| Crystal | Space group | Case | Functional | Remark | Result | measured |
|---|---|---|---|---|---|---|
| AlBNAs | P-6m2 | - | LDA (VWN) | - | conduction-band effective mass 0.25 m₀ | - |
| Ruddlesden–Popper SRO327 | I4/mmm, no. 139 | -1.2% uniaxial deformation along [001] | DFT-PBEsol | - | average Poisson strain 0.450 % | - |
| Pb4ZnS2Te3 | Cm, no. 8 | - | DFT-PBE | - | hole conductivity effective mass (directional harmonic mean) 0.855 m₀ | - |
| ordered RuGe0.25Si0.75 | R3, no. 146 | - | HSE06@PBE | - | calculated band-gap energy 0.33 eV | - |
| NaLiMn4S8 | F-43m, no. 216 | +1% (110) biaxial strain, out-of-plane dimension fixed | DFT-PBEsol | - | magnetic moment per atom 0.72 μB per atom | - |
| ZrTi3N4 | R-3m | +1.6% biaxial strain in the (0001) plane, other dimensions held | DFT-PBEsol | - | calculated band-gap energy 0.00 eV | - |
| BiSbSe2Te | R3m, no. 160 | uniaxial strain ∥ [1-100]: +2%, transverse dimensions constant | HSE06@PBE | doubtful: the gap is so narrow that the bands may be crossed or inverted | calculated band-gap energy 0.03 eV | unstrained BiSbSe2Te (alloy, R-3m): band gap = 0.16 eV (300 K, onset of infrared transmittance) |
| cuprite red copper oxide | - | biaxially strained by -0.75% in the (001) plane | HSE06+D3(BJ) | - | calculated smallest valence-to-conduction band gap at the same k-point 2.043 eV | unstrained Cu2O (Pn-3m): band gap = 2.17 eV (0 K, direct) |
| Sc4Ir7Co | C2/m, no. 12 | - | RPBE | doubtful: it includes the strain energy of another functional's geometry | heat of formation -0.69 eV atom⁻¹ | - |
| In5GaP6 | P3m1 | -1.5% uniaxial strain along [0001] | DFT-PBEsol | - | lattice parameter along the a axis 4.121 Å; c 19.83 Å; mass per unit volume 4.722 g/cm3; average nearest-neighbor distance ⟨d_NN⟩ 2.488 Å; shortest Ga nearest-neighbour distance 2.340 Å; distance from Ga to its farthest first-shell neighbor 2.468 Å | - |
| Pt7NiGe2Si6 | Pm, no. 6 | -1.6% uniaxial deformation along [100] | DFT (LDA) | - | atomic volume 14.6 Å³ per atom | - |
| IrPt2PdSi4 | Pm, no. 6 | +3% uniaxial deformation along [001] | MACE-MPA-0 (machine-learned potential) | - | atomic volume 15.0 Å³ per atom | - |